With HISS, we obtain for a two-dimensional structure of Br4CrLi (P2/m, #10) (3 layers) a maximum site-projected spin moment of 3.060 μ_B. Calculations on PbSe2Sr (P4/mmm, #123) with LDA (remark: doubtful: it includes the strain energy of another functional's geometry) yield a formation energy of -1.3 eV atom⁻¹. Calculations on a Si(Al) center in AlO6Sc2V (R3, #146) (1 in 4) with r²SCAN yield an a-axis lattice constant of 5.125 Å, a lattice parameter c of 13.54 Å, an average of the 6 shortest interatomic distances from the doping site of 1.817 Å and a volume change per atom of -0.485 %. With HSE06, we obtain for the Bi2CaIn3 (001) surface (C2/c, #15) (8.9 Å film) (remark: doubtful: it includes the strain energy of another functional's geometry) a surface energy γ of 0.3 J m-2. Calculations on the CoRh (001) surface (C2/m, #12) (4.3 Å film) with PBEsol yield a density of states N(E) averaged over approximately E_F ± 0.2 eV of 1.638 states/eV per atom, a spin polarisation in the vicinity of the Fermi level of -31.56 % and a maximum site-projected spin moment of 1.881 μ_B. Calculations on GeNiSiY6 (P-6, #174) with MACE-MPA-0 (machine-learned potential) yield a bulk modulus B of 59 GPa. With optB88-vdW, we obtain for a Sr(Y) center in P5Y (P2_1/m, #11) (1 in 6) (remark: doubtful: it includes the strain energy of another functional's geometry) a ΔE_sub of 1.2 eV. Calculations on Cu10SrZr (Pmmm, #47) with HSE06 yield a density of states N(E) averaged over approximately E_F ± 0.4 eV of 0.405 states/eV per atom. Calculations on a Ge(As) center (next to 4 Ga) in As5BGa4 (I-4, #82) (1 in 15) with rSCAN yield a calculated widest gap in the density of states around E_F of 1.328 eV and a calculated energy gap between occupied and unoccupied states of 0.000 eV. Calculations on the (100) surface of Ir3Co (I4/mmm) (5.6 Å film) with PBEsol (remark: doubtful) yield a density of states N(E) averaged over approximately E_F ± 0.2 eV of 1.311 states/eV per atom, a spin polarisation in the vicinity of the Fermi level of -6.66 % and a maximum site-projected spin moment of 1.404 μ_B. Calculations on In8S3Se5 (Cm, #8) with B3LYP yield a calculated energy band gap of 1.6 eV. With HSE06, we obtain for Cr substituting for Ti in LiNbO3-type ZnTiO3 (R3c) (1 in 8) an a-axis lattice constant of 5.072 Å, a lattice parameter c of 13.67 Å, an average of the 3 shortest interatomic distances from the doping site of 1.830 Å and a volume change per atom of -0.817 %. Calculations on a two-dimensional structure of MoO6TeZn (P2_12_12, #18) (1 layer) with r2SCAN+D3(BJ) yield a calculated energy band gap of 3.4 eV. Calculations on Ba2SrMg (P4mm) with MACE-MPA-0 (machine-learned potential) yield a G_H of 8.68 GPa, a VRH-averaged elastic modulus E of 21.37 GPa, a C11 of 24.46 GPa, a C12 of 7.13 GPa, a C13 of 9.52 GPa and a C33 of 18.36 GPa. With GW (G0W0@r2SCAN), we obtain for MgO4Zn3 (Cmmm, #65) a calculated widest gap in the density of states around E_F of 3.438 eV and a calculated energy gap between occupied and unoccupied states of 3.438 eV. In the lab, Mg0.25Zn0.75O (alloy, wurtzite, P63mc) shows a band gap of 3.8 eV (film, 300 K, optical absorption). Calculations on the AsBaO6V (11-20) surface (P312, #149) (7.5 Å film) with HISS yield a valence band maximum below the vacuum level of 8.8 eV. With r²SCAN, we obtain for an O(i)⁰ center in Pt2SrZr2 (I4/mmm, #139) (25-atom cell) a density of states N(E) averaged over approximately E_F ± 0.4 eV of 0.527 states/eV per atom. With r²SCAN, we obtain for RbNa2H3 (Immm) a volume per atom of 18 Å3/atom. With BEEF-vdW, we obtain for delafossite CoO2Pd (remark: doubtful: the average over energy may be far from the value at the Fermi level itself, and can even change the other way) a density of states N(E) averaged over approximately E_F ± 0.4 eV of 0.254 states/eV per atom. Calculations on a Te(Se)⁰ center (site 1 of 2) in Se3TeZn4 (Amm2, #38) (32-atom cell, from the pure elements) with PBEsol yield an E_f of 0.6 eV. Calculations on the Mo2Ta3W (100) surface (Cmmm, #65) (9.2 Å film) with EAM (force field) yield a surface energy γ of 2.2 J m-2. With PBEsol+D3(BJ), we obtain for Cu substituting for Ca in Ca3PBr3 (Pm-3m) (4.76% Cu) (remark: doubtful: the moment doesn't fit the electron count, so bands are partly filled on this k-mesh) a net spin magnetic moment per cell of 0.870 μ_B and a maximum site-projected spin moment of 0.569 μ_B. With PBEsol, we obtain for the Al3CoNi3Pt (110) surface (P4mm, #99) (6.0 Å film) a surface energy γ of 2.1 J m-2. Calculations on a neutral Mo vacancy (site 2 of 2) in Ta4WMo3 (Pmmm) (32-atom cell) with HSE03 yield a density of states N(E) averaged over approximately E_F ± 0.4 eV of 0.742 states/eV per atom.